crystal	symmetry	case	theory	remark	result	lab value
Cr3Ir	Pm-3n	-1.5% biaxial strain in the (001) plane	DFT-PBEsol	-	volume 11.9 Å³ per atom	unstrained Cr3Ir (Pm-3n): volume = 12.85 Å³/atom (diffraction)
KBaP	F-43m	-	rSCAN	-	mean electron mass 0.26 electron masses	-
Ge4Si3	R3m	-	DFT-PBEsol	-	calculated smallest direct gap 0.585 eV	-
Sn2SBr2	R-3m	-	DFT (LDA)	-	bulk modulus 35 GPa	-
SrClI	C2/m	using the CaClI cell parameters	r2SCAN+D3(BJ)	doubtful	hole mass (harmonic mean over directions) 1.046 m_e	-
RuRh3Co2	P3m1	-	DFT-r2SCAN	-	reflectance at 589 nm 76.76 %; refractive index at 589 nm 2.545; extinction coefficient at 589 nm 5.588; refractive index at 193 nm 0.837; extinction coefficient at 193 nm 2.064	-
In2S2Te	Immm	-	WC	without LO-TO splitting	top optical phonon 285 cm⁻¹	-
Zr2Si3C5	I-4m2	-	DFT-PBEsol	-	volume 12.5 Å³ per atom	-
C12H12S4	P21/c	at p = 3 GPa	r2SCAN+D4	-	hole mass (harmonic mean over directions) 0.660 m_e	-
Sc4Au3Cu	P4/mmm	under biaxial strain of +0.75% in the (001) plane	mBEEF	-	density of states within about 0.2 eV of the Fermi level 0.621 states/eV per atom	-
BaSrZr2O6	Pmma	Pmma order with 67% unlike pairs	LAK	doubtful	hole mass (harmonic mean over directions) 4.303 m_e	-
Bi5SeS4	Immm	-	PET-OMAD-S (machine-learned potential)	-	volume 25.1 Å³ per atom	-